Computed values

InAl2Sb3 (I-4m2) | DFT (LDA) | computed energy gap 0.55 eV
Sn₄PN₇ (R3) | PET-OMAD-S (machine-learned potential) | compression modulus 129 GPa
VMoPd (P4/nmm) | DFT (PBEsol) | lowest zone-center optical phonon frequency (negative if imaginary) 100.0 cm^-1
Zn₃SeTe₂ (P3m1) | vdW-DF-cx | hole effective mass (harmonic mean over directions) 0.191 m₀
ZrTe₂S₆ (C2/m) | r2SCAN+D3(BJ) | formation energy from the elements -0.61 eV per atom
MoWSiGe₃ (Cm), +0.5% uniaxial deformation along [100] | DFT (r2SCAN) (remark: without LO-TO splitting) | highest phonon wavenumber at q = 0 (without LO–TO splitting) 348 cm^-1
CaAl2S4 (R-3m), +1.5% shear strain between [1-100] and [0001] | HSE06+D3 | computed smallest direct gap 2.783 eV | strain energy 0.157 meV atom⁻¹ | τ 0.153 GPa [measured: unstrained CaAl2S4 (Fddd): band gap = 4.63 eV (single crystal, 300 K, optical energy gap)]
Rh₂MoMg (Cmmm) | hybrid DFT (HSE06) | average DOS within approximately ±0.4 eV of the Fermi level 0.501 states/eV per atom | highest Gamma-point phonon wavenumber of the calculated cell 340.2 cm^-1
Nb5Mo3 (P4/mmm) | HSEsol+SOC | average DOS within approximately ±0.2 eV of the Fermi level 0.625 states/eV per atom
InTeS (Cmcm), 4.5 GPa | HISS (remark: without LO-TO splitting) | highest phonon wavenumber at q = 0 (without LO–TO splitting) 276 cm^-1
Ca₃Si₅ (P-62m) | PET-OMAD-S (machine-learned potential) | formation energy from the elements -0.45 eV per atom
antifluorite dipotassium sulfide | PET-OMAD-S (machine-learned potential) | isotropic shear modulus μ (Hill approximation) 10.64 GPa | VRH Young's modulus 26.96 GPa | C11 35.65 GPa | C12 11.15 GPa | C44 9.68 GPa | Voigt-Reuss-Hill Poisson ratio ν_VRH 0.267